As3 Ga2 In4 P3 (No. 156), external pressure of 2 GPa
functional: GGA-PBEsol
volume: 24 Å³ per atom

indium(II) oxide (InO) (No. 139)
functional: PET-OMAD-S (machine-learned potential)
volume: 18 Å³ per atom

S1 Se1 W1 (No. 164), -0.8% (0001) biaxial strain
functional: DFT-LDA
volume: 18 Å³ per atom

La3AlO (Pm-3m)
functional: HSE
volume: 25 Å³ per atom

Ca3 Nb2 O8 (No. 12)
functional: r²SCAN+D3(BJ)-ATM
volume: 14 Å³ per atom

3R-molybdenum(IV) telluride, -1.5% (0001) biaxial strain
functional: rev-vdW-DF2
volume: 25 Å³ per atom
experiment: unstrained MoTe2 (P63/mmc): volume = 24.96 Å³/atom (diffraction)

rock-salt radium selenide (No. 225)
functional: SCAN+rVV10
volume: 39 Å³ per atom

Cr1 Ga2 O4 (No. 164)
functional: rVV10
volume: 12 Å³ per atom